SnSi3O8 in C2/m, pressurized to 6 GPa
functional: PBEsol
volume: 9 Å³ per atom

GaIn2P2As in P3m1
functional: LDA
volume: 24 Å³ per atom

AuCu3-type LuPd3
functional: revPBE
volume: 18 Å³ per atom
experiment: volume 16.43 Å³/atom (diffraction)

Zr3Si3N8 in R-3m
functional: SevenNet-0 (machine-learned potential)
volume: 11 Å³ per atom